Simulation summary

HSE06@PBE run on BiAgPCl in R3m, rhombohedral, ultrathin sheet, 1L (remark: doubtful) finished: ionisation energy = 4.6 eV
HSE06@PBE run on matlockite-type BaFCl in P4/nmm, (100) surface, 4.4 Å film finished: ionisation energy = 8.4 eV
PBE+D3(BJ) run on BaCa2S3 in P-3m1, (11-20) surface, 8.3 Å film finished: ionisation energy = 4.2 eV
DFT-LDA run on SiMoN2H4 in Amm2, orthorhombic, ultrathin sheet, 1L finished: ionisation energy = 6.4 eV
GGA-PBEsol run on LiNaH4N2 in Fdd2, orthorhombic, (010) face, t_film = 6.3 Å finished: ionisation energy = 3.9 eV
PBE+D3(BJ) run on Mo2S3Se in P2/m, monoclinic, ultrathin sheet, 2-layer stack finished: ionisation energy = 5.6 eV
r²SCAN run on Zn4Mg2S3Te3 in Cm, monoclinic, (010) face, t_film = 18.5 Å finished: ionisation energy = 5.5 eV
optB88-vdW run on PbSe in Cmcm, orthorhombic, ultrathin sheet, 2-layer stack finished: ionisation energy = 4.7 eV
HSE06@PBE run on SnGeSSe3 in Cm, monoclinic, ultrathin sheet, 1L (remark: doubtful) finished: ionisation energy = 6.4 eV
PBE+D3(BJ) run on As4P3I3 in Cm, sheet, 1 layer (remark: doubtful) finished: ionisation energy = 5.3 eV
DFT-LDA run on Sb4S3Se3 in Pmn21, orthorhombic, ultrathin sheet, 2-layer stack finished: ionisation energy = 5.5 eV
HSEsol run on ScSbSeTe2, sheet (remark: doubtful) finished: ionisation energy = 5.6 eV
PBEsol+D3 run on Sb2S3 in C2/m, monoclinic, ultrathin sheet, 2-layer stack finished: ionisation energy = 5.8 eV
rev-vdW-DF2 run on GeBiSbS4 in R3m, rhombohedral, ultrathin sheet, 1L (remark: doubtful) finished: ionisation energy = 6.0 eV
HSE run on α-InCuSe2, (110) face, t_film = 4.1 Å finished: ionisation energy = 5.9 eV; vs measured: InCuSe2 (I-42d): ionisation energy 5.65 eV (single crystal, (011) face, photoelectron spectroscopy)
PBE+D3(BJ) run on wurtzite AlAs in P63mc, (10-10) surface, 3.5 Å film finished: ionisation energy = 5.6 eV; vs measured: AlAs (F-43m): ionisation energy 6 eV
HSE run on RbBiO2 in C2/c, (001) surface, 12.6 Å film finished: ionisation energy = 5.0 eV
r²SCAN run on SrTe, (110)-cut slab, thickness ≈ 9 Å finished: ionisation energy = 4.4 eV
HSE06@PBE run on SnO2 in I-42d, tetragonal, (110) face, t_film = 8.3 Å finished: ionisation energy = 9.4 eV; vs measured: SnO2 (P42/mnm): ionisation energy 8.6 eV
r²SCAN run on antiferrodistortive TiSrO3, (100) face, t_film = 11.1 Å finished: ionisation energy = 6.5 eV; vs measured: TiSrO3 (cubic perovskite, Pm-3m): ionisation energy 7.5 eV ((001) face, photoelectron spectroscopy)
r²SCAN run on Rh2O3(II)-type In2O3, (010) face, t_film = 5.5 Å finished: ionisation energy = 6.5 eV; vs measured: In2O3 (Ia-3): ionisation energy 8.15 eV
GGA-PBE run on TiHfO4 in Pmma, orthorhombic, (100) face, t_film = 7.8 Å finished: ionisation energy = 6.6 eV
rVV10 run on Bi3SbAs2Se3Te6, ultrathin sheet (remark: doubtful) finished: ionisation energy = 5.6 eV
HSE06@PBE run on BN in Fmm2, orthorhombic, ultrathin sheet, 3-layer stack finished: ionisation energy = 6.5 eV
rSCAN run on GaAlPSb in R3m, (11-20) surface, 8.2 Å film finished: ionisation energy = 5.3 eV
r²SCAN run on Al3PAs2 in I-4m2, tetragonal, (100) face, t_film = 4.0 Å finished: ionisation energy = 6.0 eV
HSE run on GaS in R-3m, rhombohedral, ultrathin sheet, 1L finished: ionisation energy = 6.8 eV; vs measured: GaS (P63/mmc): ionisation energy 6.5 eV (ultraviolet photoemission in ultrahigh vacuum)
rev-vdW-DF2 run on 2H-MoTe2 in P63/mmc, sheet, 3 layers finished: ionisation energy = 5.0 eV; vs measured: MoTe2 (P63/mmc): ionisation energy 4.9 eV ((0001) face, photoemission)
HSEsol run on ZnBaOS in Cmcm, orthorhombic, (100) face, t_film = 3.9 Å finished: ionisation energy = 5.7 eV
GGA-PBEsol run on C in Fd-3m, cubic, (111) face, H-terminated 16.4 Å slab finished: ionisation energy = 3.4 eV
GGA-PBE run on GaN, (110)-cut slab, thickness of about 10 Å, with substitution of the outermost Ga by Al finished: ionisation energy = 5.5 eV
HSE06@PBE run on TaYO4 in P21, monoclinic, (100) face, t_film = 5.2 Å finished: ionisation energy = 7.9 eV